HSE06 hybrid DFT predicts that LaF<sub>3</sub> in P6<sub>3</sub>/mmc has a calculated bandgap energy of 9.42 eV. In the lab, LaF3 (P-3c1) shows a band gap of 9.7 eV.
r2SCAN meta-GGA predicts that CoAgAl<sub>6</sub> in R3m has a net magnetic moment μ of 0.20 Bohr magnetons per atom.
PET-OMAD-S (machine-learned potential) predicts that SrLaAgSe<sub>3</sub> in C2/m (remark: without LO-TO splitting) has a highest optical phonon frequency at Γ of 168 cm⁻¹.
vdW-DF-cx gives ZrNbIr10 in C2/m (remark: doubtful: it includes the strain energy of another functional's geometry) a formation energy from the elements of -0.42 eV atom⁻¹.
N12 predicts that KInI<sub>3</sub> in R-3 has an electron band mass of 0.42 m_0.
PET-OMat-S (machine-learned potential) predicts that Pt<sub>5</sub>NiCu<sub>4</sub> in P4/mmm has a Hill-averaged shear modulus G<sub>H</sub> of 64.63 GPa, a VRH-averaged elastic modulus E of 174.1 GPa, an elastic tensor component C<sub>11</sub> of 305.2 GPa, an elastic tensor component C<sub>12</sub> of 124.8 GPa, an elastic tensor component C<sub>13</sub> of 160.1 GPa and an elastic tensor component C<sub>33</sub> of 218.8 GPa.
r2SCAN meta-GGA predicts that Sr<sub>2</sub>Zn<sub>4</sub>GeSi<sub>3</sub> in P-4m2 ((001) plane strained biaxially by +1%) has an atomic volume of 19.7 A^3/atom.
evGW0@r2SCAN predicts that enargite-type Cu<sub>3</sub>PSe<sub>4</sub> (uniaxial [100] strain of +3%) (remark: doubtful: the result may owe much to the strain of another method's geometry) has a calculated smallest direct gap of 0.597 eV. Experimentally, unstrained Cu3PSe4 (Pmn21) has a band gap of 1.35 eV (optical band gap).
DFT (PBEsol) gives Li<sub>3</sub>PSe<sub>4</sub> in Pmn2<sub>1</sub> an atomic volume of 22.6 A^3/atom.
DFT (PBEsol) gives TaNbS<sub>5</sub> in P4/nmm a formation energy from the elements of -0.59 eV atom⁻¹.
DFT-LDA predicts that Ga<sub>2</sub>B<sub>4</sub>N<sub>5</sub>P in P3m1 (remark: doubtful) has a DOS near E<sub>F</sub> (about ±0.4 eV) of 0.220 states/eV per atom.
rev-vdW-DF2 predicts that V<sub>2</sub>Sn<sub>3</sub>S<sub>3</sub>Se<sub>7</sub> in P3m1 has an atomic volume of 22.8 A^3/atom.
HSE06 hybrid DFT gives MgGeO<sub>3</sub> in Pnma (at the lattice parameters of MgSiO<sub>3</sub>) a calculated smallest direct gap of 6.611 eV. Experiment gives unstrained MgGeO3 (Pbca) an optical gap of 5.68 eV (polycrystal, 295 K, diffuse reflectance).
DFT (PBEsol) predicts that Ta<sub>2</sub>Re in I4/mmm (at the lattice parameters of Ta<sub>2</sub>Cr) has a DOS near E<sub>F</sub> (about ±0.2 eV) of 0.333 states/eV per atom, a Fermi-surface average of v<sub>F</sub> of 8.409 10⁵ m/s, a Hill-averaged shear modulus G<sub>H</sub> of 156.1 GPa, a VRH-averaged elastic modulus E of 406.1 GPa, an elastic tensor component C<sub>11</sub> of 573.5 GPa and an elastic tensor component C<sub>12</sub> of 237.4 GPa.
HSE06 hybrid DFT predicts that W2Ru5Ir in Amm2 has a formation energy from the elements of -0.20 eV atom⁻¹.
DFT (PBEsol) predicts that Mg<sub>2</sub>GdPt<sub>9</sub> in R-3m has a DOS near E<sub>F</sub> (about ±0.4 eV) of 0.660 states/eV per atom, a spin polarization ratio near the Fermi energy of -2.54 % and a highest spin magnetic moment among all atomic sites of 6.761 μB.
mBEEF predicts that La<sub>4</sub>SiSbSe<sub>2</sub> in Imma (remark: doubtful: it includes the strain energy of another functional's geometry) has a formation energy from the elements of -1.61 eV atom⁻¹.
HSE06 hybrid DFT predicts that NaPb<sub>4</sub>Ta<sub>3</sub>O<sub>12</sub> in Im-3m (at the lattice parameters of NaBa<sub>4</sub>Ta<sub>3</sub>O<sub>12</sub>) has a calculated bandgap energy of 3.41 eV.
r2SCAN+rVV10 gives NiTi<sub>2</sub>Te<sub>4</sub> in C2/m a formation energy from the elements of -0.67 eV atom⁻¹.
r2SCAN meta-GGA gives HgCrF6 in R-3 a lattice parameter a of 5.070 angstrom, a lattice parameter c of 14.32 angstrom, a ρ<sub>calc</sub> of 5.729 g/cc and an avg. NN distance r<sub>NN</sub> of 1.894 angstrom. Measurements on it find a = 5.128, c = 14.265 Å.
r2SCAN meta-GGA predicts that BaZnGa2 in Cmcm has a bulk modulus of 44 GPa.
DFT (PBEsol) predicts that InAl<sub>3</sub>BP<sub>5</sub> in R3m (at the lattice parameters of InAl<sub>3</sub>BAs<sub>5</sub>) has a strong-absorption onset (α = 10 μm⁻¹) of 2.200 eV, a reflectance at 589 nm of 35.09 %, a real refractive index (589 nm) of 3.868, a k at 589 nm of 0.374, a real refractive index (193 nm) of 1.116 and a k at 193 nm of 2.521.
rVV10 predicts that C<sub>38</sub>H<sub>22</sub> in P2<sub>1</sub>/c (under 2 GPa pressure) (remark: doubtful: two programs disagree under rVV10) has a reciprocal of the direction-averaged inverse hole effective mass of 2.453 m_0.
DFT (PBEsol) gives Cd5BeS5Te in P3m1 an elastic tensor component C<sub>44</sub> of 12.52 GPa and a Poisson's ratio (Voigt–Reuss–Hill average) of 0.427.